{"compound": "rock-salt BaTe", "space_group": "Fm-3m", "method": "HSEsol", "theoretical smallest direct gap [eV]": 2.58, "D_calc [g/cm³]": 5.21, "decomposition energy (negative if stable) [meV/atom]": -297, "measured": "density 5.13 g/cm³ (298 K)"}
{"compound": "Ba(N3)Cl", "space_group": "#11", "method": "r2SCANh", "net magnetic moment μ [μB per atom]": 0.00}
{"compound": "BaRhSn4", "space_group": "#51", "method": "r²SCAN", "D_calc [g/cm³]": 7.05, "decomposition energy (negative if stable) [meV/atom]": 127, "cohesive energy per atom [eV/atom]": 3.81, "DOS at E_F [per eV per atom]": 0.46}
{"compound": "Y5HgTe4", "space_group": "#87", "system": "(110)-oriented surface", "method": "r2SCAN+rVV10", "workfunction [eV]": 3.08}
{"compound": "TaWB2", "space_group": "#38", "method": "r²SCAN", "volume per atom [Å³/atom]": 10.8}
{"compound": "BaPdSi", "space_group": "#198", "method": "GGA-PBEsol", "incompressibility [GPa]": 70}
{"compound": "Rh2InAs", "space_group": "#4", "method": "r2SCAN+rVV10", "volume per atom [Å³/atom]": 16.1}
{"compound": "BaCu2O2", "space_group": "#141", "method": "r²SCAN", "D_calc [g/cm³]": 5.97, "decomposition energy (negative if stable) [meV/atom]": -4, "cohesive energy per atom [eV/atom]": 4.58}
{"compound": "TaCo4Ga3", "space_group": "I4/mmm", "system": "(101) surface", "method": "r²SCAN", "workfunction [eV]": 4.74}
{"compound": "Ta5W3", "space_group": "#123", "system": "wavelength: 1800, thickness: 10", "method": "r2SCAN+rVV10", "b* color value (+ yellow, − blue)": 2, "CIELAB chroma": 2, "planar-surface α_s [%]": 36, "visible light transmittance of a film 10 nm thick [%]": 22, "energy width of the hyperbolic regime [eV]": 0.00, "polarised reflectance contrast ΔR at 1800 nm [points]": 11}
{"compound": "InSiSe3", "space_group": "#162", "method": "r2SCAN+rVV10", "D_calc [g/cm³]": 5.04, "decomposition energy (negative if stable) [meV/atom]": -51, "cohesive energy per atom [eV/atom]": 3.72}
{"compound": "Nb4CoSi", "space_group": "#124", "method": "phonons alone in r2SCAN, at 300 K", "electronic mean free path ℓ at T = 300 K from r²SCAN, with any spin–orbit coupling correction included [nm]": 1.8, "ρ_ph(300 K) from r2SCAN with any SOC correction [μΩ cm]": 103.35}
{"compound": "MgHgTe2", "space_group": "#160", "method": "Boltzmann equation in r2SCAN+rVV10", "fractional contribution of intermode tunnelling to κ_ph at T = 300 K from the phonon Boltzmann equation in r2SCAN [%]": 5.16, "r2SCAN+rVV10 anisotropy ratio (max/min) of the lattice thermal conductivity at 300 K": 1.66, "lowest directional κ_L at 300 K (r2SCAN+vdW) [W/m·K]": 1.05, "mode-averaged phonon linewidth normalized by frequency at 300 K in r2SCAN with van der Waals corrections [%]": 5.7, "average lattice thermal conductivity at 300 K from the Boltzmann transport equation with r2SCAN [W/m·K]": 1.52}
{"compound": "TbHTe", "space_group": "P-6m2", "system": "(20-21) surface", "method": "r²SCAN", "remark": "may be polar", "surface energy [J/m^2]": 0.89}
{"compound": "Co4H", "space_group": "#164", "method": "r²SCAN", "shear modulus G [GPa]": 102, "elastic modulus (E) [GPa]": 264}
{"compound": "Bi4Te3Se3", "space_group": "R3m", "system": "(0001) surface", "method": "r2SCAN+rVV10", "surface energy [J/m^2]": 0.16}
{"compound": "La3Nb8O24", "space_group": "#12", "method": "r²SCAN", "volume per atom [Å³/atom]": 14.0}
{"compound": "TaGa2", "space_group": "#62", "method": "r²SCAN", "smallest principal value of the plasma frequency tensor [eV]": 2.74, "largest principal plasma frequency [eV]": 3.47, "plasma frequency along the a axis [eV]": 3.47, "plasma frequency along the b axis [eV]": 3.31, "c-axis plasma frequency [eV]": 2.74, "RMS Fermi velocity v_F,rms [10⁵ m/s]": 4.42}
{"compound": "HoNi2B", "space_group": "#181", "method": "phonons alone in r2SCAN, at 300 K", "mean free path of conduction electrons at 300 K with the r2SCAN meta-GGA [nm]": 6.4}
{"compound": "ScAlN2", "space_group": "#26", "system": "(110)-oriented surface", "method": "r²SCAN", "surface energy [J/m^2]": 1.72}
{"compound": "γ-Ca2SiO4", "space_group": "#62", "method": "r²SCAN", "static relative permittivity": 7.6}
{"compound": "YZrGa3", "space_group": "#63", "system": "(131)-oriented surface", "method": "r²SCAN", "workfunction [eV]": 4.17}
{"compound": "PTeO5", "space_group": "#62", "method": "r²SCAN", "spin polarization P of the electric current (P < 0 for minority spin) [%]": 0.00, "smallest principal value of the plasma frequency tensor [eV]": 0.36, "largest principal plasma frequency [eV]": 3.80, "ρ_0λ [10⁻¹⁶ Ω m²]": 48.5, "ρλ along the best axis [10⁻¹⁶ Ω m²]": 21.8, "RMS Fermi velocity v_F,rms [10⁵ m/s]": 5.94}
{"compound": "TmPtGe2", "space_group": "#71", "system": "compare: mixture", "method": "GGA-PBEsol", "remark": "4f levels left out", "volume V from the PBE functional revised for solids (PBEsol) [Å³/atom]": 18.57, "E_f (PBEsol) [eV/atom]": -0.884}
{"compound": "BaGa2GeS6", "space_group": "#1", "method": "r2SCANh", "volume per atom [Å³/atom]": 23.6}
{"compound": "ScCrTeO6", "space_group": "P-31c", "method": "r2SCANh", "r2SCANh band gap [eV]": 3.62, "E_g,dir − E_g (r2SCANh) [eV]": 0.09}
{"compound": "Ti5InAl4", "space_group": "#123", "method": "r²SCAN", "shear modulus G [GPa]": 71, "elastic modulus (E) [GPa]": 177}
{"compound": "Fe9O10", "space_group": "#2", "method": "HSE06, on the structure from r2SCAN+U", "high-frequency relative permittivity": 5.72}
{"compound": "CrSbO4", "space_group": "#65", "method": "r2SCAN+U", "thermal-conductivity-weighted median phonon mean free path Λ_50 at 300 K (Boltzmann transport, r2SCAN with Hubbard U) [nm]": 94.1, "four-phonon contribution to the total scattering rate of heat-carrying phonons at 300 K (BTE, r2SCAN+U) [%]": 3.5}
{"compound": "Pd3Te8", "space_group": "R-3", "method": "r²SCAN", "ω_p,mid/ω_p,max (principal values)": 0.67, "planar-surface α_s [%]": 33, "visible light transmittance of a film 10 nm thick [%]": 24, "localised surface plasmon Q factor (−ε_1/ε_2) for 633 nm light": 0.30, "reflectance R at λ = 633 nm [%]": 59, "polarised reflectance contrast ΔR at 633 nm [points]": 15}
{"compound": "W3MoS8", "space_group": "#187", "method": "HSE", "theoretical band gap E_g [eV]": 1.31, "measured": "Mo0.25W0.75S2 (alloy, P63/mmc): optical gap 1.9 eV (1 layer, reflectance contrast at room temperature)"}
{"compound": "Ni2TiIn", "space_group": "Fm-3m", "method": "revTPSS", "formation energy per atom [eV/atom]": -0.38, "measured": "formation enthalpy -114 kJ/mol, or -0.295 eV per atom (by high-temperature direct reaction calorimetry)"}